Crystal, Symmetry, System, lab value, Method, Remark, Result
Zn₂CdMgBa₂Se₆, "C2/m, No. 12", -, -, DFT-HSE06, -, theoretical band-gap energy 2.9 eV
NiAs-type AlAs, -, -2.4% (0001) biaxial strain, "unstrained AlAs (zinc blende, F-43m): highest zone-centre phonon = 363 cm⁻¹ (Raman)", PET-MAD-S 1.6 (machine-learned potential), without LO-TO splitting, highest phonon wavenumber at q = 0 (without LO–TO splitting) 373 cm⁻¹
Sr2AuP, Fm-3m, -, -, DFT-PBEsol, -, mean atomic volume 25 A^3/atom
Cu6SnWS8, F-43m, -, -, DFT-r2SCAN, -, conduction-band effective mass 0.21 m0
CaMgPb, Pnma, -, -, PET-OMAD-S (machine-learned potential), -, mean atomic volume 27 A^3/atom
NiNb₅, "Cmmm, No. 65", pressurized to 10 GPa, -, DFT-r2SCAN, -, longest Ni bond length in the first coordination shell 3.249 Å; (V − V0)/V0 -4.880 %
CaTeO₄, "P2/c, No. 13", -, -, DFT-r2SCAN, without LO-TO splitting, highest phonon wavenumber at q = 0 (without LO–TO splitting) 806 cm⁻¹
Mg₃NAs, "Pm3̄m, No. 221", at the lattice parameters of Mg₃NSb, -, GAM, -, theoretical band-gap energy 0.0 eV
Ga₂Ba₃O₆, "I4/mmm, No. 139", -, -, DFT-r2SCAN, -, mean atomic volume 15 A^3/atom
ordered Cd₀.₅Mg₀.₅Se, "Pmc2₁, No. 26", -, -, SG4, -, softest optical mode frequency at q = 0 (negative if unstable) 33.04 cm⁻¹
CdZn₃O₂S₂, "C2, No. 5", +1% (001) biaxial strain, -, DFT-PBEsol, -, mean atomic volume 16 A^3/atom
AlZnV₄C₂, "P6̄m2, No. 187", -, -, DFT-r2SCAN, -, DOS within ~0.2 eV of EF 0.596 states/eV per atom